Computed values

formula & space group & system & experiment & functional & remark & result \\
\hline
Heusler MnCo2Si & - & - & saturation moment per atom 1.268 μB (L2_1 full Heusler, 4 K, neutron diffraction) & r²SCAN+rVV10 & - & magnetic moment 1.2 Bohr magnetons per atom \\
MoY2O6 & P-421m & - & - & r²SCAN+rVV10 & - & D_calc 5.28 g cm⁻³; cohesive energy 6.76 eV atom⁻¹ \\
Pd5Co3 & P4/mmm & - & - & DFT-r2SCAN & - & max. atomic moment 2.22 μB; J_s 0.81 T; absolute DOS spin polarization at E_F 52 %; min(E_non-FM) − E_FM 26 meV per magnetic atom \\
LaCr3Sn & P21/m & - & - & DFT-r2SCAN & - & E_form -0.2 eV atom⁻¹ \\
CoCuAsO5 & P21/c & - & - & r²SCAN+U+rVV10 & - & D_calc 6.22 g cm⁻³; decomposition energy (negative if stable) 17 meV per atom \\
Zn3BaO4 & Pmc21 & - & - & DFT-r2SCAN & - & D_calc 5.79 g cm⁻³; decomposition energy (negative if stable) 89 meV per atom; cohesive energy 4.09 eV atom⁻¹ \\
GaCu2Ba3 & Cmcm & - & - & DFT-r2SCAN & the magnetic order is undecided & magnetic moment 0.0 Bohr magnetons per atom \\
NaAlGe2P4 & I-4 & - & - & DFT-HSE06 & - & theoretical bandgap 1.6 eV \\
Al3ZnO5 & C2/c & - & - & DFT-r2SCAN & - & D_calc 4.54 g cm⁻³; decomposition energy (negative if stable) 68 meV per atom; cohesive energy 5.84 eV atom⁻¹ \\
CrCl2 & Cmc21 & - & - & r²SCAN+rVV10 & - & theoretical minimum direct band gap 1.29 eV \\
GeV2S4 & P-3m1 & - & - & DFT-r2SCAN & - & D_calc 3.80 g cm⁻³; decomposition energy (negative if stable) 44 meV per atom; cohesive energy 4.52 eV atom⁻¹ \\
YFe10Ge2 & Immm & compare: mixture & - & LDA against the same mixture & - & formation energy with respect to competing phases (LDA) 8 meV per atom \\
Ti5FeO12 & F222 & start: HSE06 & - & DFT (HSE06) & - & bandgap of the HSE06 calculation used as input to G0W0 1.84 eV \\
TiMo3Sn2 & P3m1 & - & - & DFT-r2SCAN & - & mean atomic volume 20 Å³ per atom \\
Zn5Ni8Sc3 & Pm-3m & - & - & DFT-r2SCAN & - & K_0 143 GPa \\
Mn4Co4Si7PN16 & P1 & - & - & DFT-r2SCAN & - & D_calc 4.54 g cm⁻³; decomposition energy (negative if stable) 58 meV per atom; cohesive energy 5.32 eV atom⁻¹; DOS at E_F 0.27 per eV per atom \\
SnFr4Te4 & P-43m & - & - & r²SCAN+rVV10 & - & K_0 13 GPa \\
Be4SiN4 & Pmma & - & - & DFT-r2SCAN & - & magnetic moment 0.0 Bohr magnetons per atom \\
Hg4PoTe3 & Cm & - & - & r²SCAN+rVV10 & - & E_form -0.1 eV atom⁻¹ \\
B4C(011) slab & Cmc21 & - & - & DFT-r2SCAN & may be polar & γ_surf 3.7 J m-2 \\
ZrScY2O5N & R3m & - & - & DFT-r2SCAN & - & G 65 GPa; Young's modulus 173 GPa \\
ZnCo7 & Fm-3m & - & - & DFT-r2SCAN & - & E_form 0.1 eV atom⁻¹ \\
CrS & P21/c & - & CrS (monoclinic, C2/c): ordered moment 3.4 μB (for Cr, neutron diffraction) & DFT-HSE06 & - & max. atomic moment 3.40 μB; J_s 0.00 T \\
Ni3ZrSc2Si3 & P-6m2 & - & - & DFT-r2SCAN & - & D_calc 5.55 g cm⁻³; decomposition energy (negative if stable) 69 meV per atom; cohesive energy 5.48 eV atom⁻¹; DOS at E_F 0.56 per eV per atom \\
La2SnO4 & I4/mmm & - & - & r²SCAN+rVV10 & - & magnetic moment 0.0 Bohr magnetons per atom \\
ZrInTbS5 & C2/m & - & - & r²SCAN+rVV10 & - & D_calc 4.91 g cm⁻³; decomposition energy (negative if stable) 79 meV per atom \\
L12 MnPt3 & Pm-3m & - & saturation moment per atom 1.01 μB (Cu3Au type, 0 K, ordered state) & DFT-r2SCAN & - & magnetic moment 1.1 Bohr magnetons per atom \\
CdCo2NbP3 & Pm & - & - & r²SCAN+rVV10 & - & D_calc 6.61 g cm⁻³; decomposition energy (negative if stable) 216 meV per atom; cohesive energy 4.51 eV atom⁻¹; DOS at E_F 0.54 per eV per atom \\
Sr2Sc2O5 & Pmma & no spin & - & DFT-r2SCAN & - & E_form -3.4 eV atom⁻¹ \\
delafossite FeAgO2 & R-3m & - & - & r²SCAN+U & - & magnetic moment 0.0 Bohr magnetons per atom \\
MnCuGa & Imma & - & - & DFT-r2SCAN & - & D_calc 7.53 g cm⁻³; decomposition energy (negative if stable) 28 meV per atom; cohesive energy 3.48 eV atom⁻¹; DOS at E_F 0.28 per eV per atom \\
Mg3Ba2O5 & Pmmm & - & - & DFT-r2SCAN & - & D_calc 5.07 g cm⁻³; decomposition energy (negative if stable) 45 meV per atom; cohesive energy 5.18 eV atom⁻¹ \\